Simulation summary

DFT-r2SCAN gives a neutral missing Ti atom in HfZrTiN3 (P3m1, No. 156) (24-atom cell, from the pure elements) a defect formation energy of 2.94 eV.
PET-MAD-S 1.6 (machine-learned potential) predicts that Pd3PtGe2Si2 (Pm) has a volume of 15.6 Å³ per atom.
SevenNet-l3i5 (machine-learned potential) predicts that As incorporated on the N sublattice in boron nitride (BN) (F-43m, No. 216) (1 in 27) has a substitution energy of 8.87 eV.
PBE+D3(BJ) predicts that a nanosheet of ordered Hf0.75Zr0.25S2 (P2/m, No. 10) (2 layers) has a calculated smallest direct gap of 1.075 eV.
revPBE predicts that a (100) slab of NaLiAsPN4 (I-4, No. 82) (12.4 Å film) has an ionization potential of 4.20 eV.
DFT-r2SCAN gives the (11-20) surface of FeCoSi4 (R-3m) (5.7 Å film) (remark: doubtful) a density of states within about 0.2 eV of the Fermi level of 0.470 states/eV per atom.
rSCAN gives Mg2Sc2InGaC4 (I-42m) a volume of 15.3 Å³ per atom.
DFT-r2SCAN predicts that a (010) slab of SnGe2C3 (Imm2, No. 44) (5.0 Å film, hydrogen-capped) has an ionization potential of 4.55 eV.
DFT-PBE gives a (100) slab of Pb3CdTe4 (C2/m, No. 12) (7.3 Å film) (remark: doubtful: it includes the strain energy of another functional's geometry) a surface energy of 0.36 J/m².
revPBE gives a (001) slab of stishovite (silicon(IV) oxide) (P4_2/mnm, No. 136) (4.0 Å film) a calculated band gap of 2.04 eV. In experiments on bulk SiO2 (P42/mnm), the optical gap is 8.75 eV (single crystal, 290 K, optical absorption threshold).
DFT-PBEsol predicts that a (001)-cut slab of molybdenum digermanide (MoGe2) (about 8 Å thick, with Al for the outermost Ge) has a density of states within about 0.2 eV of the Fermi level of 0.848 states/eV per atom.
PBE+D3 gives a (110) slab of silicon(IV) selenide (SiSe2) (I-42d, No. 122) (10.0 Å film) an ionization potential of 6.01 eV.
DFT-PBEsol predicts that a (100) slab of Ag2NiSn (P4/nmm, No. 129) (8.3 Å film) has a surface energy of 1.09 J/m².
DFT-PBEsol predicts that a neutral Ti vacancy in ZrTiH2 (Pmmm) (32-atom cell) has a density of states within about 0.4 eV of the Fermi level of 0.601 states/eV per atom.
BLYP gives the (11-20) surface of CaCd2As2 (P-3m1) (8.9 Å film) an ionization potential of 4.05 eV.
DFT-PBE predicts that a neutral H interstitial in Ni (Fm-3m) (27-atom cell) (remark: doubtful: the average over energy may be far from the value at the Fermi level itself, and can even change the other way) has a spin polarisation near the Fermi level of -67.27 %.
DFT-PBEsol predicts that the (110) surface of MgTe (Fm-3m) (12.5 Å film) has an ionization potential of 4.75 eV.
DFT-PBE predicts that a (10-10) slab of hexagonal diamond elemental silicon (16.7 Å film, hydrogen-capped) has a calculated band gap of 0.64 eV. As measured, bulk Si (4-layer polytype, P63/mmc) has a band gap of 1.2 eV (optical transmission).
RPBE predicts that LiInW2O6 (Fm-3m, No. 225) (remark: doubtful: it includes the strain energy of another functional's geometry) has an energy of formation of -1.61 eV per atom.
MACE-MPA-0+D3(BJ) (machine-learned potential) gives Mg2HgZn3O6 (C2) a bulk modulus of 116 GPa.
PBE+D3(BJ) gives a (11-20) slab of SnPbGe2 (R3m, No. 160) (4.5 Å film) an electron affinity of 4.12 eV.
DFT-PBE gives a (001) slab of AgCuF4 (P2_1/c, No. 14) (8.6 Å film) a work function of 6.93 eV.
DFT-PBE predicts that C incorporated on the N sublattice in willemite-II trisilicon tetranitride (1 in 16) has a largest spin moment on one atom of 0.346 μB.
PET-MAD-S 1.6 (machine-learned potential) predicts that a (100) slab of Cu2Zn (C2/m, No. 12) (15.7 Å film) has a surface energy of 1.62 J/m².